Simulation summary

[SOGGA11] Fe-Co-Pt-Ni compound Fe6Co3Pt4Ni3 (Cmmm), Al on the Fe site (Al_Fe) (next to 2 Co, 4 Fe, 2 Ni and 4 Pt), site fraction 1/12: density of states within about 0.4 eV of the Fermi level = 0.969 states/eV per atom, spin polarisation near the Fermi level = -43.82 %, net spin moment of the cell = 46.47 μB, largest spin moment on one atom = 2.792 μB
[r²SCAN-L] BaSi2 (P6/mmm): density of states within about 0.4 eV of the Fermi level = 0.549 states/eV per atom
[HSEsol] Cs2Te3 (cesium telluride) (Immm), (100) slab, 4.4 Å thick: calculated band gap = 1.74 eV
[HSE06] Cd5Zn3S7Se (P3m1), P on the S site (P_S) (site 5 of 7), site fraction 1/21 (remark: doubtful: it includes the strain energy of another functional's geometry): substitution energy = 2.86 eV
[MACE-MPA-0 (machine-learned potential)] RhWO5 (Pmma): bulk modulus = 234 GPa
[LDA] Bi2Te3-type indium(III) telluride, Ta on the In site (Ta_In), site fraction 1/14: density of states within about 0.4 eV of the Fermi level = 0.325 states/eV per atom
[HSE06] NbMoN (P4/nmm), (101) surface, 11.4 Å film: density of states within about 0.2 eV of the Fermi level = 0.367 states/eV per atom
[r²SCAN] Pt-In compound Pt5In (C2/m): density of states within about 0.4 eV of the Fermi level = 0.846 states/eV per atom
[SevenNet-0 (machine-learned potential)] Cd2HfSnO6 (cadmium hafnium tin oxide) (P2_1/c): formation energy = -2.01 eV/atom
[HSE06] Cr-Zn compound CrZn6 (I4/mmm), Li on the Zn site (Li_Zn) (site 1 of 2), site fraction 1/24: density of states within about 0.4 eV of the Fermi level = 0.293 states/eV per atom, spin polarisation near the Fermi level = -1.32 %, net spin moment of the cell = 0.181 μB, largest spin moment on one atom = 3.731 μB
[MS2] SnO2 (tin dioxide) (P6_3/mmc): volume = 29.0 Å³/atom; vs experiment: SnO2 (P42/mnm): volume 11.92 Å³/atom (diffraction)
[HSE06] BaLaTe2 (P4/mmm), neutral La vacancy, 32-atom cell, from the pure elements (remark: doubtful: it includes the strain energy of another functional's geometry): formation energy = 1.25 eV
[LDA] CrP4 (chromium tetraphosphide) (C2/c): density of states within about 0.2 eV of the Fermi level = 0.195 states/eV per atom
[LDA] Hf-Pt-Pb compound HfPt5Pb2 (I4/mmm): volume = 17.7 Å³/atom
[WC] Ni8Au (I4/mmm): density of states within about 0.4 eV of the Fermi level = 1.521 states/eV per atom, spin polarisation near the Fermi level = -64.27 %, largest spin moment on one atom = 0.636 μB
[HSE06] YScMn2CSi2 (Cm): density of states within about 0.4 eV of the Fermi level = 0.438 states/eV per atom, spin polarisation near the Fermi level = 13.18 %, largest spin moment on one atom = 2.683 μB
[r²SCAN] La3FeGa3Ge2 (lanthanum iron gallium germanide) (P31m), neutral H interstitial defect (H_i), 27-atom simulation cell: density of states within about 0.4 eV of the Fermi level = 0.407 states/eV per atom, spin polarisation near the Fermi level = 0.53 %, largest spin moment on one atom = 2.293 μB
[PBEsol] Li2RaGeSe4 (I-42m), (100) slab, 7.0 Å thick: calculated smallest direct gap = 2.045 eV
[vdW-DF-cx] Ta2Sn3Se10 (P-1), neutral Se-on-Sn antisite (site 2 of 2), 30-atom cell, from the pure elements (remark: doubtful: it includes the strain energy of another functional's geometry): formation energy = 1.61 eV
[r²SCAN+SOC] ordered Hf0.5Ti1.5P (I4mm) (remark: doubtful: it includes the strain energy of another functional's geometry): formation energy = -1.17 eV/atom
[r²SCAN] IrGe4 (iridium germanide) (P3_121), Zn on the Ir site (Zn_Ir), site fraction 1/6: lattice constant a = 6.247 Å, lattice constant c = 7.869 Å, mean distance from the doped site to its 8 nearest neighbours = 2.671 Å, change in volume per atom = 1.252 %
[LDA] TaTi3C4 (tantalum titanium carbide) (Pm-3m), Ge on the C site (Ge_C) (next to 2 Ta and 4 Ti), site fraction 1/16 (remark: doubtful: it includes the strain energy of another functional's geometry): substitution energy = 4.05 eV
[HSE06] ZnAl2SeTe3 (P1) (remark: doubtful): hole mass (harmonic mean over directions) = 0.366 m_e
[rVV10] MnPdTe2 (manganese palladium telluride) (R3m), 2D sheet, 2L: net magnetic moment = 0.89 μB/atom
[r²SCAN] Hf-Mn-Pd compound Hf3Mn2Pd (P4/mmm), (110) slab, 4.5 Å thick: calculated band gap = 0.00 eV
[PBEsol] ordered HgS0.5Te0.5 (I-42d), (110) slab, 6.6 Å thick: surface energy = 0.22 J/m2
[r²SCAN] La2Pd3AuP4 (lanthanum palladium gold phosphide) (C222), As on the P site (As_P) (site 2 of 3), site fraction 1/12: density of states within about 0.4 eV of the Fermi level = 0.333 states/eV per atom
[r²SCAN+D3(BJ)-ATM] Ru-In-Sn compound Ru2InSn (P4/mmm), neutral Sn monovacancy (V_Sn), 32-atom simulation cell: density of states within about 0.4 eV of the Fermi level = 0.872 states/eV per atom
[MACE-MPA-0 (machine-learned potential)] CaLaSi2 (Cmcm), (001) surface, 16.4 Å film: surface energy = 0.96 J/m2
[PBEsol] Cu7Al3 (C2/m): lowest optical phonon at the zone centre (negative if imaginary) = 91.01 cm⁻¹
[SG4] Ba2AuCuAs2 (barium gold copper arsenide) (P-6m2), (11-20) slab, 6.6 Å thick: electron affinity = 3.28 eV
[HSE06] MgLaIrGe2 (magnesium lanthanum iridium germanide), (100)-oriented slab, ≈12 Å thick, La → Y substitution at the outermost La sites: calculated band gap = 0.00 eV